Simulation summary

hafnium(IV) oxide (P42/nmc), biaxial ε_∥ = -0.8%, (001) plane; SevenNet-l3i5 (machine-learned potential); volume: 11.1 Å3/atom; vs expt.: unstrained HfO2 (P21/c): volume 11.53 Å³/atom (diffraction)